First-principles data

| formula | symmetry | case | expt. | theory | result |
|---|---|---|---|---|---|
| Bi2Cr4O15 | C2 | - | - | hybrid DFT (HSE06) | calculated direct band gap 3.07 eV; calculated energy gap including spin-orbit interaction 2.97 eV |
| PbLa2S4 | I-42d | - | - | r2SCAN+rVV10 | ΔE$_f$ -2.01 eV/atom |
| cubic Hf$_7$Ta$_2$N$_9$ | Fm$\bar{3}$m | - | - | DFT (r2SCAN) | V/N 11.3 Å³ per atom |
| Y3Bi5O12 | P212121 | - | - | r2SCAN+U | calculated E$_{gap}$ 2.98 eV |
| monoclinic CsBa$_2$La$_4$Al$_3$Ti$_2$Ta$_2$O$_{22}$ | P2$_1$/c | - | - | r2SCAN, for its lowest face | E$_{surf}$ 0.29 J m⁻²; ionization potential of the surface 3.64 eV |
| monoclinic AgVF$_6$ | C2/m | - | - | a learned potential, harmonic, on a structure that the potential relaxed and DFT didn't | minimum optical mode frequency at Γ from a machine-learning force field (MLFF, imaginary modes negative) -21 cm-1; MLIP highest zone-center phonon frequency without the non-analytical correction 680 cm-1; minimum phonon frequency over cell-doubling q-points with a machine-learned interatomic potential (negative values denote imaginary frequencies) -19 cm-1; wavenumber of the largest imaginary mode from a machine-learned force field (written as negative, 0 if absent) -26 cm-1; maximum phonon frequency (machine-learning potential) 781 cm-1 |
| rock-salt NaF | Fm-3m | - | volume = 12.49 Å³/atom (341 K, diffraction) | DFT (r2SCAN) | V/N 12.1 Å³ per atom |
| hexagonal ordered Mg$_{0.5}$Cd$_{0.5}$Zr$_8$C$_4$Te$_3$ | P$\bar{6}$ | - | - | DFT (r2SCAN) | net magnetic moment μ 0.00 Bohr magnetons per atom |
| triclinic KNb$_{13}$O$_{33}$ | P1 | - | - | hybrid DFT (HSE06) | calculated direct band gap 3.61 eV |
| orthorhombic Sc$_2$O$_3$ (scandium oxide) | Pbcn | (211) surface plane | - | DFT (r2SCAN) | surface energy 1.52 J m⁻² |
| Si4SeS7 | C2 | - | - | DFT (r2SCAN) | net magnetic moment μ 0.00 Bohr magnetons per atom |
| trigonal Sc$_8$Zr$_{16}$AuC$_{20}$SCl$_6$ | P3m1 | - | - | DFT (r2SCAN) | density 5.33 g/cm^3; cohesive energy of the solid 6.77 eV/atom; density of states at the Fermi energy 0.095 per eV per atom |
| CuReO4 | Cmcm | - | - | hybrid DFT (HSE06) | V/N 18.3 Å³ per atom |
| monoclinic Y$_8$AgSc$_7$O$_{16}$(O$_2$)$_8$ | Cm | - | - | DFT (r2SCAN) | density 4.80 g/cm^3; decomposition energy (negative if stable) 104 meV per atom; cohesive energy of the solid 6.14 eV/atom |
| rhombohedral ordered SrTe$_{0.4}$S$_{0.6}$ | R$\bar{3}$m | - | - | r2SCAN+rVV10 | ΔE$_f$ -2.27 eV/atom |
| Ti2ON2 | P1 | - | - | DFT (r2SCAN) | shear modulus of elasticity 115 GPa; modulus of elasticity 295 GPa |